Calculated properties

lithium manganese dioxide (I4_1/a) (transition: Néel) was studied in r2SCAN+U fit to orders, mean field, where its mean-field T_N from exchange constants fitted to magnetic orderings equals 130 K.
Ba3(BO3)As (P6_3/mmc) was studied in r2SCAN+rVV10, where its net spin moment equals 0.00 Bohr magnetons per atom.
Within r2SCAN0, cubic rubidium magnesium trifluoride is found to have a ΔHf of -3.61 eV per atom.
Within r²SCAN, UNiAl (P-62m) is found to have a largest atomic magnetic moment of 1.95 μB, a saturation magnetization of 0.00 T, an absolute value of the spin polarization at EF of 0.0 % and an energetic preference for ferromagnetism over the lowest-lying alternative ordering of -9 meV per magnetic atom.
Within PBEsol+DMFT at 600 K, paramagnetic, MnB2O4 (Ama2) (double counting: following, kelvin: 600) is found to have a paramagnetic DFT+DMFT gap of 6.0 eV, a largest screened local moment along one axis from paramagnetic DMFT of 4.9 μB and a largest instantaneous local magnetic moment along one axis from DMFT of 4.89 μB.
Within r²SCAN, full-Heusler LiRhGa2 is found to have a density ρ of 7.64 g cm⁻³, an E_coh of 3.75 eV per atom and a density of states at the Fermi energy of 0.34 per eV per atom.
Within r2SCAN+U, Rb3MnO4 (P2_1/m) is found to have a density ρ of 3.92 g cm⁻³.
barium aluminum oxide (P6_322) was studied in HSE06, where its calculated band-gap energy equals 5.61 eV. Measurements on BaAl2O4 (P63) find an optical gap of 6.5 eV (roughly, at 10 K, by ultraviolet excitation spectroscopy, on a powder).
PdI4Cl2 (I4_1md) was studied in PBE, where its density ρ equals 1.35 g cm⁻³ and its E_coh equals 1.90 eV per atom.
Within PBEsol+DMFT at 600 K with a fixed double counting, paramagnetic, Li10Mn8Ni9Ge9 (I-4m2) (double counting: fixed, kelvin: 600) is found to have a DMFT-calculated electronic gap of the paramagnet of 0.0 eV, a largest screened local moment along one axis from paramagnetic DMFT of 3.5 μB and a largest instantaneous local magnetic moment along one axis from DMFT of 3.66 μB.
Within PBE, Sc2RuB6 (P2/m) is found to have a density ρ of 4.87 g cm⁻³, a signed distance to the hull of all other phases (positive above) of 88 meV atom⁻¹, an E_coh of 6.50 eV per atom and a density of states at the Fermi energy of 0.32 per eV per atom.
Within r²SCAN, Ca2Lu2O5 (R-3m) is found to have a ΔHf of -3.52 eV per atom.
Within r²SCAN, ScOs2Si2 (Pbcm) is found to have a largest atomic magnetic moment of 0.32 μB, a saturation magnetization of 0.00 T, an absolute value of the spin polarization at EF of 0.0 % and an energetic preference for ferromagnetism over the lowest-lying alternative ordering of -2 meV per magnetic atom.
Within r²SCAN, LiTi2Pt3As3 (Cm) is found to have a ΔHf of -0.87 eV per atom.
jadeite (NaAlSi2O6) (C2/c) was studied in the RPA on the volume (on PBEsol's orbitals), where its volume in the random-phase approximation equals 10.16 Å3/atom. In the lab, NaAlSi2O6 (C2/c) shows a volume of 10.03 Å³/atom (150 K, diffraction).
Within r²SCAN, TaVNi2Sn2 (P6_3/mmc) is found to have a modulus of rigidity (G) of 76 GPa and an elastic modulus of 197 GPa.